Within MS2, PtHg in No. 123 is found to have a lattice parameter a of 2.962 Å and a unit cell dimension c of 3.888 Å. In experiments on PtHg (P4/mmm), a = 2.971, c = 3.825 Å (diffraction). Within PBE0, Tl in P63/mmc is found to have a lattice parameter a of 3.552 Å and a unit cell dimension c of 5.499 Å. When it is measured, a = 3.46, c = 5.53 Å (hexagonal).